DFT-LDA predicts that MnCoSi (Pnma) has an atomic volume of 10.9 Å^3/atom. Experiment gives it a volume of 12.27 Å³/atom (diffraction). DFT-LDA predicts that TlSbSTe (#25) has an electronic DOS in a window of about ±0.4 eV centered on the Fermi energy of 0.456 states/eV per atom. rev-vdW-DF2 gives Ge₂BiSbTe₅ (#160) (shear strain of +4.5% between the [112̄0] and [0001] directions) a mean NN distance of 2.965 angstrom, a minimum distance from Te to its nearest neighbors of 2.835 angstrom and a distance from Te to its farthest first-shell neighbor of 3.285 angstrom. HSE gives Mn₃SnN (#115) a computed band-gap energy of 0.00 eV. GGA-PBEsol gives Zr₃SiO₈ (#71) a ΔH_f of -3.22 eV atom⁻¹. GGA-PBE gives PdNi₃Si₄ (#26) an electronic DOS in a window of about ±0.4 eV centered on the Fermi energy of 0.290 states/eV per atom. GGA-PBE predicts that YScIn₂N₄ (#25) has a ΔH_f of -0.73 eV atom⁻¹. GGA-PBEsol predicts that Cu₂ScAlO₄ (#12) (-0.5% strain applied along the [010] axis) has an atomic volume of 11.3 Å^3/atom. PBE+D3(BJ) gives Ga2SeS (P3m1) (-4.5% biaxial strain in the (0001) plane) a strain-induced change in total energy of 40.52 meV/atom and an average in-plane stress (σ_xx + σ_yy)/2 (tensile > 0) of -6.577 GPa. r²SCAN predicts that MnAl₂O₄ spinel (#227) has a largest local spin magnetic moment μ_spin of 4.440 Bohr magnetons. In experiments on MnAl2O4 (Fd-3m), the ordered moment is 3.91 μB (cubic, for Mn, 4.2 K). GGA-PBE predicts that ZnTe (#216) (-1.5% (001) biaxial strain) (remark: doubtful) has a total (electronic + ionic) dielectric constant of 11.7. Experimentally, unstrained ZnTe (F-43m) has a static permittivity of 10.1. r²SCAN gives Zr₂CN (#156) an electronic DOS in a window of about ±0.4 eV centered on the Fermi energy of 0.231 states/eV per atom. PET-MAD-S 1.6 (machine-learned potential) gives Mg₄GeSiO₈ (#156) an atomic volume of 10.7 Å^3/atom. PET-MAD-S 1.6 (machine-learned potential) predicts that ScVSi2 (Pmn21) (+1% biaxial strain in the (001) plane) has an atomic volume of 15.5 Å^3/atom. GGA-PBE gives InGa₃AlSb₅ (#160) (remark: without LO-TO splitting) an ω_max(Γ) of 306 cm-1. HSE gives HfSn₄S₁₀ (#164) a computed smallest valence-to-conduction band gap at the same k-point of 2.342 eV. WC gives LiBe₂Ge₂ (#129) an atomic volume of 14.4 Å^3/atom. r²SCAN gives CsScMo₂O₈ (#164) (+1% strain applied along the [11̄00] axis) an atomic volume of 19.9 Å^3/atom. r²SCAN gives TiSi₂O₆ (#5) (+2% axial strain along [010] at fixed cross-section) a reciprocal of the direction-averaged inverse hole effective mass of 2.793 m0, a strain-induced change in total energy of 0.599 meV/atom and a uniaxial normal stress (compression negative) of 1.143 GPa. GGA-PBEsol predicts that BaSnNb2O6 (P4/mmm) (at 10 GPa) has an atomic volume of 12.6 Å^3/atom. SevenNet-0 (machine-learned potential) gives CuScGaC₂ (#115) an incompressibility of 147 GPa. PET-OMat-S (machine-learned potential) predicts that Li₂NaPb (#225) has an atomic volume of 21.7 Å^3/atom. rigid-ion Morse (force field) predicts that Mg₂Zn₃O₅ (#44) (+3% (010) biaxial strain) has a strain-induced change in total energy of 14.26 meV/atom and an average in-plane stress (σ_xx + σ_yy)/2 (tensile > 0) of 6.487 GPa. HSEsol predicts that a two-dimensional (2D) nanosheet of HfSe₂ has a computed smallest valence-to-conduction band gap at the same k-point of 2.230 eV. PBE+D3(BJ) predicts that CuC₅N₃H₄S (#4) (at 2 GPa) (remark: doubtful) has a reciprocal of the direction-averaged inverse hole effective mass of 1.440 m0. r²SCAN predicts that Zn3InAlO6 (R3m) has a ΔH_f of -1.85 eV atom⁻¹. PW91 predicts that NbAl₂ (#139) (at 9 GPa) has an electronic DOS in a window of about ±0.2 eV centered on the Fermi energy of 0.660 states/eV per atom and a mean Fermi velocity ⟨v_F⟩ of 4.770 10⁵ m/s. GGA-PBE predicts that a sheet of C has a work function φ of 4.24 eV. GGA-PBE predicts that Ti₄Co₅Ni (#123) (+2.4% strain applied along the [100] axis) has an atomic volume of 12.6 Å^3/atom. CHGNet 0.3.0 (machine-learned potential) gives orthorhombic TiNiSi (Pnma) (+3% biaxial strain in the (001) plane) a strain-induced change in total energy of 5.819 meV/atom and an average in-plane stress (σ_xx + σ_yy)/2 (tensile > 0) of 2.635 GPa. GFN1-xTB (tight binding) predicts that fluorite TiO₂ (#225) has a ΔE relative to the rutile structure of 368.2 meV/atom. r²SCAN gives PdCu3InBi (P-6m2) (at 8 GPa) (remark: doubtful) an electronic DOS in a window of about ±0.2 eV centered on the Fermi energy of 0.312 states/eV per atom.